Calculated properties

La4AsP2 in Cmc21 | r²SCAN | largest atomic moment: 0.09 μB | magnetisation: 0.04 T | size of the spin polarisation at Fermi level: 6 % | lead of parallel spins over the best other order: 18 meV per magnetic atom
monoclinic potassium pyrocarbonate in P2₁, No. 4 | r²SCAN | formation energy: -1.75 eV/atom
pyrochlore sodium tantalate | r²SCAN | net magnetic moment: 0.00 μB/atom
trigonal LaCuZnAs₂ in P3m1, No. 156 | HSE06 | calculated band gap: 0.43 eV
tetragonal NaNi₂BeAs in I4/mmm, No. 139 | r2SCAN+rVV10 | formation energy: -0.40 eV/atom
CaBiO2Br in P21/m | HSE06 | calculated least direct gap: 4.88 eV | calculated band gap with spin-orbit coupling: 4.18 eV
rhombohedral Co₃PtO₆ in R3, No. 146 | r²SCAN | net magnetic moment: 0.70 μB/atom
tetragonal Na₄Fe₂ZnP₄ in I-42m, No. 121 | r²SCAN | volume: 18.9 Å³/atom
orthorhombic Ti₃AlB₂ in Pmmm, No. 47 | r²SCAN | density: 4.28 g/cm³ | energy above competing phases: 41 meV/atom | cohesive energy: 5.71 eV/atom | states at Fermi level: 0.40 per eV per atom
KIr2Sb2 in I4/mmm, no spin | r²SCAN | bulk modulus: 47 GPa
vacancy-ordered double perovskite Cs2TcCl6 in Fm-3m | r2SCAN+rVV10 | formation energy: -1.79 eV/atom
NaAlSiS4 in I-4 | PBEsol, harmonic | lowest optical phonon at Γ (negative if imaginary) by PBEsol: 82 cm⁻¹ | highest phonon at Γ without the LO shift by PBEsol: 524 cm⁻¹ | lowest phonon among the waves that double the cell (negative if imaginary) by PBEsol: 12 cm⁻¹ | most imaginary phonon (negative, or 0 if there is none) by PBEsol: 0 cm⁻¹ | top of the phonon spectrum by PBEsol: 569 cm⁻¹ | mean phonon frequency by PBEsol: 260 cm⁻¹
monoclinic Sr₂Fe₂N₃ in C2/c, No. 15 | PBE | net magnetic moment: 0.00 μB/atom
Co2BiTe in P-6m2 | r2SCAN with spin-orbit coupling, self-consistent | self-consistent anisotropy constant K in r2SCAN: 7.04 MJ/m³ | self-consistent anisotropy energy per magnetic atom in r2SCAN: 1.702 meV
příbramite (copper antimony diselenide) | r2SCAN+D4 | net magnetic moment: 0.00 μB/atom
cubic MgRu₂Sn in Fm-3m, No. 225 | r²SCAN | density: 9.22 g/cm³ | energy above competing phases: 41 meV/atom | cohesive energy: 4.51 eV/atom | states at Fermi level: 0.84 per eV per atom
Nb4TcRu3 in Im-3m | PBE | calculated band gap: 0.00 eV
tetragonal Ti₃Zn₂ in I4/mmm, No. 139 | PBE | net magnetic moment: 0.00 μB/atom
triclinic NaGdTiGeO₆ in P-1, No. 2 | r2SCAN+U | formation energy: -2.88 eV/atom
Ag2SmO4 in I41/a | PBE | formation energy: -1.29 eV/atom
KAuCl2 in I4/mcm | HSE06 | calculated band gap: 3.55 eV
orthorhombic indium manganite in Pnma, No. 62 | r2SCAN+rVV10 | density: 6.79 g/cm³ | energy above competing phases: 51 meV/atom | cohesive energy: 4.91 eV/atom | states at Fermi level: 0.13 per eV per atom
PbGeF8 in R-3 | r²SCAN | formation energy: -2.29 eV/atom
monoclinic CuScTe₂ in C2/m, No. 12 | r²SCAN | formation energy: -0.92 eV/atom
tetragonal Mn₂FeZn in P4/nmm, No. 129 | r²SCAN | volume: 13.6 Å³/atom
cubic Cs₂CaMgF₆ in Fm-3m, No. 225 | r²SCAN | formation energy: -3.62 eV/atom
Ta₂Ni₃Si Laves phase, spin-paired calculation | r²SCAN | density: 12.30 g/cm³ | cohesive energy: 6.24 eV/atom | states at Fermi level: 1.203 per eV per atom
cubic MgGa₂Br₄ in Fd-3m, No. 227 | PBE | volume: 33.7 Å³/atom
Tl2BaHgI6 in P21/m | r2SCAN+rVV10 | calculated least direct gap: 1.61 eV
orthorhombic lanthanum hafnium oxynitride in I2₁2₁2₁, No. 24 | HSE06 | calculated least direct gap: 3.96 eV | density: 8.70 g/cm³ | energy above competing phases: 22 meV/atom; vs measured: LaHfO2N (Pnma): band gap = 3.35 eV
orthorhombic PtAu₅In₂ in Pmm2, No. 25 | r²SCAN | formation energy: -0.18 eV/atom
Ca2Cd3Zn in P63/mmc | r²SCAN | density: 5.67 g/cm³ | energy above competing phases: 26 meV/atom | cohesive energy: 1.81 eV/atom | states at Fermi level: 0.44 per eV per atom